compound, space group, system, method, remark, result, experimental value
wurtzite ZnO, P63mc, -, PBE+D3(BJ), doubtful, Poisson's ratio (Hill average) 0.369; longitudinal speed of sound in a polycrystal 5.825 km/s, "Poisson's ratio = 0.358 (hexagonal, 293 K, polycrystal average from single-crystal data), longitudinal speed of sound = 6400 m/s, or 6.4 km/s (hexagonal, point group 6mm, single crystal, extensional mode)"
cubic GaAs, -, -, r²SCAN, -, Poisson's ratio (Hill average) 0.238; Vickers hardness (empirical estimate) 7.102 GPa; longitudinal speed of sound in a polycrystal 5.108 km/s; transverse speed of sound in a polycrystal 2.995 km/s; elastic Debye temperature 348.1 K, "Poisson's ratio = 0.24, Knoop hardness = 7.5 GPa (sphalerite, single crystal, 25 g load, varies with orientation), longitudinal speed of sound = 5.24 km/s, transverse speed of sound = 3.35 km/s (300 K), Debye temperature = 345 K (zincblende, 0 K, from elastic constants)"
MgO, F-43m, -, GGA-PBEsol, -, Poisson's ratio (Hill average) 0.332; longitudinal speed of sound in a polycrystal 8.095 km/s; transverse speed of sound in a polycrystal 4.062 km/s; elastic Debye temperature 593.4 K, "MgO (Fm-3m): Poisson's ratio = 0.18 (298 K), longitudinal speed of sound = 9.5 km/s (298 K), transverse speed of sound = 5.76 km/s (293 K), Debye temperature = 946 K (calorimetric, low-temperature limit)"
ZnWO4, F-43m, constrained to the ZnTeO4 lattice, GGA-PBEsol, -, Poisson's ratio (Hill average) 0.409; longitudinal speed of sound in a polycrystal 4.863 km/s; transverse speed of sound in a polycrystal 1.909 km/s; elastic Debye temperature 216.7 K, -
cubic InP, F-43m, -, RPBE, -, Poisson's ratio (Hill average) 0.262; Vickers hardness (empirical estimate) 4.625 GPa; longitudinal speed of sound in a polycrystal 4.624 km/s; transverse speed of sound in a polycrystal 2.624 km/s; elastic Debye temperature 288.8 K, "Poisson's ratio = 0.36, microindentation hardness = 4.1 GPa, longitudinal speed of sound = 5.13 km/s, transverse speed of sound = 3.1 km/s (zincblende, 300 K), Debye temperature = 321 K (zincblende, 300 K)"
ordered Rb0.5K0.5CaF3, Fm-3m, -, GGA-PBE, -, Poisson's ratio (Hill average) 0.271; longitudinal speed of sound in a polycrystal 5.310 km/s; transverse speed of sound in a polycrystal 2.976 km/s; elastic Debye temperature 375.4 K, -
cubic CsCdCl3, Pm-3m, -, PW91, -, Poisson's ratio (Hill average) 0.297; longitudinal speed of sound in a polycrystal 3.571 km/s; transverse speed of sound in a polycrystal 1.917 km/s; elastic Debye temperature 204.8 K, -
KCdF3, Pm-3m, constrained to the KZnF3 lattice, r²SCAN, -, Poisson's ratio (Hill average) 0.422, -
PbSiO3, Pm-3m, -, r²SCAN, -, Poisson's ratio (Hill average) 0.256; longitudinal speed of sound in a polycrystal 6.635 km/s; transverse speed of sound in a polycrystal 3.799 km/s; elastic Debye temperature 578.8 K, -
CdS, F-43m, on the lattice of CdSe, GGA-PBE, -, Poisson's ratio (Hill average) 0.230; longitudinal speed of sound in a polycrystal 3.576 km/s; transverse speed of sound in a polycrystal 2.117 km/s; elastic Debye temperature 225.1 K, "unstrained CdS (P63mc): Poisson's ratio = 0.364 (isotropic average of measured elastic constants); unstrained CdS (hexagonal, P63mc): Debye temperature = 215 K; unstrained CdS (hexagonal, class 6mm, P63mc): transverse speed of sound = 1800 m/s (piezoelectrically stiffened shear mode v4D); unstrained CdS (hexagonal, point group 6mm, P63mc): longitudinal speed of sound = 4500 m/s, or 4.5 km/s (single crystal, extensional mode)"
zinc-blende BP, F-43m, -, GGA-PBE, -, Poisson's ratio (Hill average) 0.122; Vickers hardness (empirical estimate) 24.52 GPa; longitudinal speed of sound in a polycrystal 11.30 km/s; transverse speed of sound in a polycrystal 7.416 km/s; elastic Debye temperature 1064 K, "Poisson's ratio = 0.19, Vickers hardness = 3500 kgf/mm² (microhardness), Debye temperature = 980 K (sphalerite, approximate, low-temperature form)"
diamond cubic Si, -, -, SCC-DFTB (tight binding), -, Poisson's ratio (Hill average) 0.238; Vickers hardness (empirical estimate) 9.355 GPa; longitudinal speed of sound in a polycrystal 8.869 km/s; transverse speed of sound in a polycrystal 5.198 km/s; elastic Debye temperature 628.6 K, "Poisson's ratio = 0.28 (298 K), Vickers hardness = 11.7 GPa (175 g load), longitudinal speed of sound = 9.1 km/s, transverse speed of sound = 5420 m/s (average value), Debye temperature = 625 K (diamond, mean value)"
Pt3Au, Pm-3m, on the lattice of Fe3Au, GGA-PBEsol, -, Poisson's ratio (Hill average) 0.396; transverse speed of sound in a polycrystal 2.417 km/s; elastic Debye temperature 348.6 K, -
ordered AlSb0.75P0.25, P-43m, constrained to the Ga4Sb3P lattice, r²SCAN, -, Poisson's ratio (Hill average) 0.275; longitudinal speed of sound in a polycrystal 5.396 km/s; transverse speed of sound in a polycrystal 3.005 km/s; elastic Debye temperature 334.1 K, -
cubic BaMoO3, -, -, GGA-PBE, -, Poisson's ratio (Hill average) 0.282; longitudinal speed of sound in a polycrystal 6.563 km/s; transverse speed of sound in a polycrystal 3.617 km/s; elastic Debye temperature 502.0 K, -
zinc-blende GaN, F-43m, -, r²SCAN, -, Poisson's ratio (Hill average) 0.265; Vickers hardness (empirical estimate) 16.29 GPa; longitudinal speed of sound in a polycrystal 7.446 km/s; transverse speed of sound in a polycrystal 4.213 km/s; elastic Debye temperature 619.1 K, "Knoop hardness = 1830 kgf/mm² (zincblende); GaN (P63mc): Poisson's ratio = 0.23 (biaxial strain, survey of literature data, x-ray lattice strain), transverse speed of sound = 4.444 km/s (single crystal, average of measured single-crystal elastic constants); GaN (wurtzite, P63mc): longitudinal speed of sound = 8 km/s, Debye temperature = 600 K"
SnC7, P-43m, -, r²SCAN, -, Poisson's ratio (Hill average) 0.204; Vickers hardness (empirical estimate) 31.06 GPa; longitudinal speed of sound in a polycrystal 10.29 km/s; transverse speed of sound in a polycrystal 6.280 km/s; elastic Debye temperature 1029 K, -
BeSe, F-43m, constrained to the BeS lattice, GGA-PBEsol, -, Poisson's ratio (Hill average) 0.314; longitudinal speed of sound in a polycrystal 6.757 km/s; transverse speed of sound in a polycrystal 3.522 km/s; elastic Debye temperature 484.8 K, -
Rb2WCl6, Fm-3m, -, GGA-PBE, -, Poisson's ratio (Hill average) 0.290; longitudinal speed of sound in a polycrystal 2.239 km/s; transverse speed of sound in a polycrystal 1.217 km/s; elastic Debye temperature 130.9 K, -
Cs2NaFeF6, Fm-3m, -, DFT-LDA, -, Poisson's ratio (Hill average) 0.287; longitudinal speed of sound in a polycrystal 4.238 km/s; transverse speed of sound in a polycrystal 2.315 km/s; elastic Debye temperature 309.9 K, -
double perovskite Ba2YNbO6, -, -, GGA-PBE, -, Poisson's ratio (Hill average) 0.257; longitudinal speed of sound in a polycrystal 6.353 km/s; transverse speed of sound in a polycrystal 3.632 km/s; elastic Debye temperature 482.3 K, -
YPdCd, F-43m, -, GGA-PBE, -, Poisson's ratio (Hill average) 0.378; longitudinal speed of sound in a polycrystal 3.694 km/s; transverse speed of sound in a polycrystal 1.637 km/s; elastic Debye temperature 188.7 K, -
Ba2OsGaO6, Fm-3m, -, GGA-PBEsol, not the ground state, Poisson's ratio (Hill average) 0.281; longitudinal speed of sound in a polycrystal 5.872 km/s; transverse speed of sound in a polycrystal 3.239 km/s; elastic Debye temperature 461.6 K, -
Nb4CN3, Pm-3m, constrained to the Hf4CN3 lattice, GGA-PBE, -, Poisson's ratio (Hill average) 0.267; longitudinal speed of sound in a polycrystal 6.960 km/s; transverse speed of sound in a polycrystal 3.927 km/s; elastic Debye temperature 570.1 K, -
rocksalt NaF, -, -, DFT-LDA, -, Poisson's ratio (Hill average) 0.249; longitudinal speed of sound in a polycrystal 6.065 km/s; transverse speed of sound in a polycrystal 3.507 km/s; elastic Debye temperature 512.5 K, "Poisson's ratio = 0.24 (cubic, polycrystal, 293 K), longitudinal speed of sound = 5.666 km/s (isotropic speed), transverse speed of sound = 3.323 km/s (NaCl structure, polycrystal, derived from elastic constants and density, VRH average), Debye temperature = 492 K (from elastic constants at 4.2 K)"
cubic AlN, F-43m, -, GGA-PBEsol, -, Poisson's ratio (Hill average) 0.247; Vickers hardness (empirical estimate) 17.65 GPa; longitudinal speed of sound in a polycrystal 10.41 km/s; transverse speed of sound in a polycrystal 6.033 km/s; elastic Debye temperature 907.5 K, "AlN (P63mc): Poisson's ratio = 0.25 (ceramic, 298 K), longitudinal speed of sound = 10.73 km/s (ceramic, sample density 3.254 g/cm3); AlN (hexagonal, P63mc): Knoop hardness = 1230 kgf/mm² (load 1 kgf); AlN (wurtzite, P63mc): transverse speed of sound = 6333 m/s, Debye temperature = 1150 K"
ZrVF6, Fm-3m, -, r²SCAN, -, Poisson's ratio (Hill average) 0.321, -
PtAs2, Pa-3, -, GGA-PBEsol, -, Poisson's ratio (Hill average) 0.255; longitudinal speed of sound in a polycrystal 5.098 km/s; transverse speed of sound in a polycrystal 2.924 km/s; elastic Debye temperature 370.0 K, Debye temperature = 325 K (approximate)
LiZnN, F-43m, -, GGA-PBEsol, -, Poisson's ratio (Hill average) 0.204; longitudinal speed of sound in a polycrystal 7.079 km/s; transverse speed of sound in a polycrystal 4.315 km/s; elastic Debye temperature 668.5 K, -
cuprite (Cu2O), -, -, GGA-PBEsol, -, Poisson's ratio (Hill average) 0.484; longitudinal speed of sound in a polycrystal 4.701 km/s, "Poisson's ratio = 0.455 (Cu2O type, Hill average from single-crystal elastic constants, ultrasonic pulse), longitudinal speed of sound = 4.5 km/s (single crystal)"
HfGa4, Im-3m, -, PET-OMat-S (machine-learned potential), -, Poisson's ratio (Hill average) 0.328, -
galena (PbS), Fm-3m, -, GGA-PBEsol, -, Poisson's ratio (Hill average) 0.262; longitudinal speed of sound in a polycrystal 3.714 km/s; transverse speed of sound in a polycrystal 2.110 km/s; elastic Debye temperature 235.3 K, "Poisson's ratio = 0.276 (isotropic average of measured elastic constants), longitudinal speed of sound = 3.45 km/s (300 K, ultrasonic pulse-echo), transverse speed of sound = 1910 m/s (NaCl type), Debye temperature = 229 K (rock salt, 300 K)"